{"compound": "GdPS", "space_group": "Pnma, orthorhombic", "method": "PBE", "atomic volume [Å^3/atom]": 20.2}
{"compound": "BaMn2Sb2", "space_group": "I4/mmm, tetragonal", "method": "r2SCAN", "atomic volume [Å^3/atom]": 28.2}
{"compound": "ScCoC2H", "space_group": "Amm2", "method": "PBE", "atomic volume [Å^3/atom]": 8.9}
{"compound": "KFeBr3", "space_group": "Pnma, orthorhombic", "method": "r2SCAN", "atomic volume [Å^3/atom]": 27.9}
{"compound": "CaGeF6", "space_group": "Imma, orthorhombic", "method": "r2SCAN", "atomic volume [Å^3/atom]": 20.8}
{"compound": "Sr5Ta4O15", "space_group": "P-3c1, trigonal", "method": "HSE06", "atomic volume [Å^3/atom]": 13.3}
{"compound": "SrCrAsF", "space_group": "P4/nmm", "method": "r2SCAN", "atomic volume [Å^3/atom]": 18.9}
{"compound": "CaMgSi", "space_group": "Pnma", "method": "PBE", "atomic volume [Å^3/atom]": 22.9, "measured": "volume 22.68 Å³/atom (100 K, diffraction)"}
{"compound": "CuMnF5", "space_group": "C2/c", "method": "r2SCAN+U+rVV10", "atomic volume [Å^3/atom]": 12.4}
{"compound": "SrY2S4", "space_group": "Cmcm, orthorhombic", "method": "r2SCAN", "atomic volume [Å^3/atom]": 24.8}
{"compound": "NaCuSe", "space_group": "P4/nmm, tetragonal", "method": "r2SCAN", "atomic volume [Å^3/atom]": 18.7, "measured": "volume 19.11 Å³/atom (diffraction)"}
{"compound": "CsTlBaCl4", "space_group": "I4/mmm", "method": "r2SCAN", "atomic volume [Å^3/atom]": 32.3}
{"compound": "WNi2Ir2", "space_group": "C2/m", "method": "r2SCAN", "atomic volume [Å^3/atom]": 13.1}
{"compound": "Ni4H", "space_group": "P-43m, cubic", "method": "r2SCAN", "atomic volume [Å^3/atom]": 9.1}
{"compound": "NaAg2PS4", "space_group": "I-42m", "method": "r2SCAN", "atomic volume [Å^3/atom]": 22.4}
{"compound": "TmCu4Au", "space_group": "F-43m, cubic", "method": "r2SCAN", "atomic volume [Å^3/atom]": 14.3}
{"compound": "BaAlH3", "space_group": "P21/m", "method": "r2SCAN", "atomic volume [Å^3/atom]": 16.0}
{"compound": "RbAuSe2", "space_group": "Pmmm", "method": "HSEsol", "atomic volume [Å^3/atom]": 31.3}
{"compound": "PuIn3", "space_group": "Pm-3m, cubic", "method": "r2SCAN", "atomic volume [Å^3/atom]": 25.3}
{"compound": "Ca2PH", "space_group": "R-3m, rhombohedral", "method": "r2SCAN+rVV10", "atomic volume [Å^3/atom]": 21.6}
{"compound": "BaPdPo", "space_group": "P6_3/mmc, hexagonal", "method": "r2SCAN", "atomic volume [Å^3/atom]": 31.3}
{"compound": "Sr2CrOsO6", "space_group": "R-3, rhombohedral", "method": "r2SCAN+rVV10", "atomic volume [Å^3/atom]": 11.8}
{"compound": "Cs3LuCl6", "space_group": "I4/m, tetragonal", "method": "r2SCAN", "atomic volume [Å^3/atom]": 37.8}
{"compound": "Ca2ZnGe", "space_group": "Fm-3m", "method": "r2SCAN", "atomic volume [Å^3/atom]": 23.8}
{"compound": "Cu2PtCl6", "space_group": "P21/c", "method": "r2SCAN+rVV10", "atomic volume [Å^3/atom]": 22.4}
{"compound": "SnTa4Te4", "space_group": "P4/mcc, tetragonal", "method": "r2SCAN+rVV10", "atomic volume [Å^3/atom]": 31.0}
{"compound": "HfCu2P2", "space_group": "P-3m1, trigonal", "method": "HSE06", "atomic volume [Å^3/atom]": 15.4}
{"compound": "Cs2HgSn", "space_group": "Cmcm, orthorhombic", "method": "HSE06", "atomic volume [Å^3/atom]": 47.6}
{"compound": "Li3Co2SbO6", "space_group": "Fddd, orthorhombic", "method": "r2SCAN+U", "atomic volume [Å^3/atom]": 9.6}
{"compound": "Ba2CuAgBi2", "space_group": "P-6m2, hexagonal", "method": "HSE06", "atomic volume [Å^3/atom]": 32.5}
{"compound": "CsAu3P6", "space_group": "P2/m, monoclinic", "method": "r2SCAN", "atomic volume [Å^3/atom]": 24.7}
{"compound": "Li2MgPd3In2", "space_group": "Pm", "method": "r2SCAN", "atomic volume [Å^3/atom]": 16.4}